Simulation summary

r2SCAN+rVV10 predicts that Cu$_{3}$InS$_{2}$ in C2/m has an average electron effective mass of 0.36 mₑ.

r2SCAN gives In$_{2}$Al$_{2}$AsBi$_{3}$ in P3m1 (in the In$_{2}$Al$_{2}$AsSb$_{3}$ lattice) an average nearest-neighbor distance of 2.636 Å and an average nearest-neighbor distance at the 4-coordinate Bi site of 2.745 Å.

vdW-DF3-opt1 gives NiMoHf$_{2}$ in P4/mmm (in the Hf$_{2}$MoPd lattice) a density of electronic states g(E) within roughly 0.2 eV on either side of the Fermi level of 0.876 states/eV per atom and an average v$_{F}$ of 3.533 10⁵ m/s.

PBEsol predicts that Ta2Nb4Mo5W in I4/mmm has a heat of formation of -0.14 eV atom⁻¹.

r2SCAN+SOC gives Ru$_{2}$YP$_{2}$ in I4/mmm (+3.38% shear, axes [100] and [001]) a calculated E$_{g}$ of 0.00 eV.

PBEsol predicts that Ru2Ge3 in P-4c2 (-1.5% biaxial strain in the (001) plane) has a strain energy of 7.386 meV atom⁻¹ and an average of the two in-plane principal stresses (tension taken as positive) of -5.322 GPa.

HSE06+BSE gives BN (boron nitride) in F$\bar{4}$3m (uniaxial strain ∥ [001]: -1.2%) a 589 nm refractive index with excitonic contributions included of 2.251. In the lab, unstrained BN (cubic (zincblende), F-43m) shows a refractive index of 2.117 (at 589 nm, 300 K).

r2SCAN predicts that ZnAgMg$_{6}$ in I4/mmm has a bulk resistivity at room temperature of 7.4 μΩ-cm.

r2SCAN gives SnSrLi$_{2}$TeSe$_{3}$ in Cm a direction-averaged optical dielectric constant of 5.739 and a directionally averaged long-wavelength refractive index of 2.396.

PBEsol predicts that Y$_{2}$Se$_{3}$ (yttrium(III) selenide) in C2/m (under biaxial strain of -3% in the (001) plane) has a strain energy of 14.97 meV atom⁻¹ and an average of the two in-plane principal stresses (tension taken as positive) of -3.005 GPa.

OFR2 predicts that Al$_{4}$GaAuSc in P4/mmm has a heat of formation of -0.33 eV atom⁻¹.

PBEsol predicts that Cr2FeIr9 in P-3m1 has a heat of formation of -0.15 eV atom⁻¹.

PBEsol+D3 predicts that NaSrAs in F-43m (remark: doubtful) has a reciprocal of the direction-averaged inverse hole effective mass of 1.110 mₑ.

HSE06 predicts that AuIrBa$_{2}$N in P4/mmm has a volume of 25.1 Å3/atom.

HSE06 predicts that GaCoMn$_{2}$ in F$\bar{4}$3m (under biaxial strain of +2.4% in the (001) plane) has a calculated E$_{g}$ of 0.00 eV. In experiments on unstrained GaCoMn2 (F-43m), the band gap is 0 eV (metallic, no gap).

PBEsol+D3(BJ) predicts that AlGaZnS$_{2}$O$_{2}$ in C2 (remark: doubtful: it includes the strain energy of another functional's geometry) has a ΔE$_{mix}$ vs. I$\bar{4}$ ZnGaAlS$_{4}$ and I$\bar{4}$ ZnGaAlO$_{4}$ of 60.53 meV atom⁻¹.

PBEsol gives Pd$_{5}$Pt in P$\bar{6}$m2 (in the PtAg$_{5}$ lattice) a ρ$_{ph}$(300 K) in the ab plane of 29.95 μΩ-cm, a c-axis electron-phonon resistivity at 300 K of 43.02 μΩ-cm and a conduction-electron mean free path at 300 K of 2.313 nm.

PBEsol predicts that Li2GeS3 in Cc has a volume of 20.0 Å3/atom.

r2SCAN gives L12 Ni3Pd in Pm-3m a wavenumber of the lowest-lying optical phonon at the Brillouin zone centre (negative if imaginary) of 164.9 cm⁻¹.

HISS gives Al$_{2}$CoIr in Fm$\bar{3}$m (in the IrRhAl$_{2}$ lattice) a total magnetic moment per atom of 0.25 μB/atom.

HSE06 predicts that Ru$_{2}$Nb$_{2}$V$_{3}$Ta in Fmmm has a density of electronic states g(E) within roughly 0.4 eV on either side of the Fermi level of 0.449 states/eV per atom, a highest phonon frequency at q = 0 for the cell used in the calculation of 300.7 cm⁻¹ and a ΔE$_{mix}$ vs. P4/mmm Ta$_{2}$NbRu and P4/mmm V$_{2}$NbRu of 39.44 meV atom⁻¹.

PBEsol gives MgRb$_{2}$I$_{4}$ in I4/mmm a direction-averaged optical dielectric constant of 3.448, a directionally averaged long-wavelength refractive index of 1.857 and a refractive index difference n$_{e}$ − n$_{o}$ of -0.035.

HSE03 gives Al$_{2}$Mn in P4/mmm a calculated E$_{g}$ of 0.00 eV.

PBEsol gives AlIrZrMg in F$\bar{4}$3m (in the MgZrIrIn lattice) a calculated E$_{g}$ of 0.81 eV.